Simulation summary

Q: What does PBE0@PBE give for a (110) slab of GaP (slab thickness = 13.5 Å)?
A: The calculated band gap is 2.24 eV.
Experiment gives bulk GaP (zincblende, F-43m) a band gap of 2.25 eV (indirect).

Q: What does PBE0@PBE give for a (11-20) slab of rhombohedral InAlS3 (R3c) (slab thickness = 6.3 Å)?
A: The calculated band gap is 2.95 eV.

Task: estimate the PBE0@PBE result for a two-dimensional (2D) nanosheet of monoclinic BiInSe3 (P21/m) (layer number N = 1).
Answer: calculated band gap 1.69 eV
In experiments on BiInSe3 (alloy, R-3m), the band gap is 0.85 eV (film, optical).

Task: estimate the DFT-PBEsol result for spinel CdAl2S4 (Fd-3m).
Answer: calculated band gap 2.50 eV
When CdAl2S4 (I-4) is measured, the band gap is 3.82 eV (single crystal, 295 K, transmittance and reflectance).

Task: estimate the HSE03 result for a (10-10) slab of wurtzite AlAs (P63mc) (slab thickness = 7.0 Å).
Answer: calculated band gap 2.13 eV
In the lab, bulk AlAs (zincblende, F-43m) shows a band gap of 2.15 eV (300 K, indirect).

Q: What does RPBE give for Li4H4SeSO10 (P1)?
A: The calculated band gap is 4.52 eV.

Q: What does PBE+D3(BJ) give for a two-dimensional (2D) nanosheet of rhombohedral Bi2SSe2 (R-3m) (2 ML)?
A: The calculated band gap is 0.52 eV.

Task: estimate the DFT-PBE result for rhombohedral Al2SbP (R3m).
Answer: calculated band gap 0.51 eV

Q: What does PBE+D3(BJ) give for a two-dimensional (2D) nanosheet of rhombohedral Sn3SeS5 (R3) (layer number N = 1)?
A: The calculated band gap is 1.41 eV.

Q: What does PBE0@PBE give for a two-dimensional (2D) nanosheet of trigonal InGaSe2 (P3m1) (3 ML)?
A: The calculated band gap is 2.06 eV.

Q: What does PBE+D3(BJ) give for the (110) surface of antifluorite Mg2Sn (Fm-3m) (7.1 Å film)?
A: The calculated band gap is 0.00 eV.
Measurements on bulk Mg2Sn (antifluorite, Fm-3m) find a band gap of 0.21 eV (298 K).

Q: What does DFT-r2SCAN give for a (010) slab of orthorhombic ScCoSi (Pnma) (slab thickness = 8.0 Å)?
A: The calculated band gap is 0.00 eV.

Task: estimate the HSE06@PBE result for a (11-20) slab of rhombohedral Na2HCl (R-3m) (slab thickness = 5.6 Å).
Answer: calculated band gap 4.01 eV

Task: estimate the revPBE+D3(BJ) result for SnSSe (C2/m).
Answer: calculated band gap 0.77 eV
Experiment gives SnSSe (alloy, P-3m1) a band gap of 1.59 eV (nanostructure, diffuse reflectance).

Task: estimate the DFT-PBEsol result for tetragonal In4Sb2AsP (P-42m).
Answer: calculated band gap 0.00 eV

Q: What does HSE06@PBE give for Na2BrCl (P4/mmm)?
A: The calculated band gap is 5.63 eV.